PBE predicts that FeNaF3 (Cmcm) (↑↓↑↓ spin stacking of (010) planes) has an average volume per atom of 12.3 A^3/atom. In experiments on FeNaF3 (Cmcm), the volume is 11.95 Å³/atom (300 K, diffraction).
PBE+D3(BJ) predicts that PtSnS2Se2 (Pm) (under uniaxial strain of -1.2% in the [010] direction) has an average volume per atom of 21.4 A^3/atom.
PBEsol predicts that ZnMgO2 (P3m1) (P3m1 ordering, 38% unlike pairs) has an average volume per atom of 11.9 A^3/atom.
rev-vdW-DF2 gives cubic HfSrO3 (Pm-3m) an average volume per atom of 13.9 A^3/atom.
PET-MAD-S 1.6 (machine-learned potential) gives ZrHfN2 (Amm2) an average volume per atom of 11.8 A^3/atom.
PET-OMat-S+D3(BJ) (machine-learned potential) gives ScInN2 (R-3m) an average volume per atom of 12.0 A^3/atom.
r2SCAN gives LuB4 (P4/mbm) an average volume per atom of 9.8 A^3/atom.
PBEsol predicts that Heusler Ni2MnSi has an average volume per atom of 11.1 A^3/atom.